Simulation summary

* Ta4BC (I422), +4.5% shear strain between [001] and [100]: PET-OMAD-S (machine-learned potential) energy difference ΔE with respect to the unstrained lattice 11.93 meV per atom, tangential stress 6.580 GPa
* 2H-molybdenum ditelluride (P6$_3$/mmc), -1% equibiaxial strain in (0001): rev-vdW-DF2 a-axis length 3.499 angstrom, c lattice constant 14.14 angstrom, calculated density 7.782 g/cm³, ⟨d$_{NN}$⟩ 2.725 angstrom, shortest Te–X distance (X in the first shell) 2.725 angstrom, longest Te bond length in the first coordination shell 2.725 angstrom; vs measured: unstrained MoTe2 (hexagonal, P63/mmc): density 7.7 g/cm³ (298 K); unstrained MoTe2 (P63/mmc): a = 3.52, c = 13.91 Å (single crystal, 100 K, single-crystal X-ray diffraction)
* gadolinium cerium oxide Gd$_3$CeO$_4$ (Amm2), P = 10 GPa: GGA-PBE magnetic moment per atom 3.0 μB/atom
* ordered Zr$_{0.25}$Ti$_{0.75}$O$_2$ (Cm), +1.6% equibiaxial strain in (100): HSEsol calculated direct band gap 4.461 eV